Simulation summary

Compound & Symmetry & System & Theory & Remark & Result & experiment \\
\hline
trigonal lead oxide Pb$_{6}$O & P-31c, no. 163 & -3% (0001) biaxial strain & revPBE & - & density of states within about 0.4 eV of the Fermi level 0.425 states/eV per atom & - \\
triclinic copper manganese oxide CuMnO$_{2}$ & P-1, no. 2 & cell parameters taken from NaMnO$_{2}$ & DFT-PBE & doubtful: the cells may differ in a second way, such as a distortion that only some of them made, so their differences needn't come from the stated change & density of states within about 0.4 eV of the Fermi level 0.355 states/eV per atom; largest spin moment on one atom 3.840 μB & unstrained CuMnO2 (triclinic low-temperature crednerite (C-1 setting), P-1): ordered moment = 3.03 μB (for Mn, 4 K, neutron powder diffraction) \\
orthorhombic niobium molybdenum silicide NbMoSi$_{4}$ & Cmme, no. 67 & - & DFT-r2SCAN & - & density of states within about 0.4 eV of the Fermi level 0.259 states/eV per atom & - \\
orthorhombic niobium tungsten selenide NbW$_{3}$Se$_{8}$ & Pmm2, no. 25 & +3.6% uniaxial deformation along [100], cell otherwise fixed & GFN1-xTB (tight binding) & - & density of states within about 0.4 eV of the Fermi level 0.310 states/eV per atom; energy relative to the unstrained cell 10.81 meV/atom; uniaxial stress, positive in tension 4.845 GPa & - \\
tetragonal Ru-Fe-Pd compound RuFe$_{2}$Pd & P4/mmm, no. 123 & under 8 GPa & DFT-PBEsol & doubtful & density of states within about 0.4 eV of the Fermi level 1.246 states/eV per atom; largest spin moment on one atom 2.699 μB & - \\
orthorhombic tantalum titanium zinc silicide TaTi$_{3}$Zn$_{2}$Si$_{2}$ & Cmme, no. 67 & - & optB88-vdW & - & density of states within about 0.4 eV of the Fermi level 0.630 states/eV per atom & - \\
TeMoO6 & P21/m & on the lattice of WMoO6 & DFT-PBE & doubtful & density of states within about 0.4 eV of the Fermi level 0.223 states/eV per atom & - \\
orthorhombic yttrium gadolinium copper oxide YGdCuO$_{4}$ & Cmcm, no. 63 & cell parameters taken from LaGdCuO$_{4}$ & DFT-r2SCAN & - & density of states within about 0.4 eV of the Fermi level 0.110 states/eV per atom; spin polarisation near the Fermi level 0.48 %; largest spin moment on one atom 6.862 μB & - \\
orthorhombic V$_{2}$Se$_{3}$Te & Pmn2$_{1}$, no. 31 & - & PBE+D3(BJ) & - & density of states within about 0.4 eV of the Fermi level 0.542 states/eV per atom; spin polarisation near the Fermi level -18.90 %; largest spin moment on one atom 0.808 μB & - \\
hexagonal SbB$_{5}$N$_{6}$ & P-6m2, no. 187 & - & LAK & - & density of states within about 0.4 eV of the Fermi level 0.148 states/eV per atom & - \\
NbWTi2O8 & Pm & - & AM05 & - & density of states within about 0.4 eV of the Fermi level 0.424 states/eV per atom & - \\
trigonal W-Mo-Al compound WMoAl$_{10}$ & P312, no. 149 & uniaxial strain ε = -1% along [11-20] & DFT-PBE & - & density of states within about 0.4 eV of the Fermi level 0.186 states/eV per atom; energy relative to the unstrained cell 1.127 meV/atom; uniaxial stress, positive in tension -2.292 GPa & - \\